HfSe8W2 [P-3m1, #164]
functional: rev-vdW-DF2
mean atomic volume: 28 A^3/atom

CuSrTe2 [Cmcm, #63]
functional: r²SCAN
mean atomic volume: 32 A^3/atom

AgCoNiSb4 [C2/m, #12]
functional: PET-OMat-S (machine-learned potential)
mean atomic volume: 21 A^3/atom

Bi2O3 [P31c, #159], biaxial ε∥ = -1.2%, (0001) plane
functional: GGA-PBEsol
mean atomic volume: 15 A^3/atom
measured: unstrained Bi2O3 (P-421c): volume 16.91 Å³/atom (diffraction)

Fe5Si7 [I4mm, #107]
functional: r²SCAN
remark: doubtful
mean atomic volume: 13 A^3/atom

Ba2N5Zr2 [P4/mmm, #123]
functional: r2SCAN+rVV10
mean atomic volume: 18 A^3/atom

As2Ga3In3N3P [P1, #1]
functional: GGA-PBEsol
mean atomic volume: 18 A^3/atom

BiCu3InSn3 [Pmm2, #25], at a pressure of 4.5 GPa
functional: GGA-PBEsol
mean atomic volume: 21 A^3/atom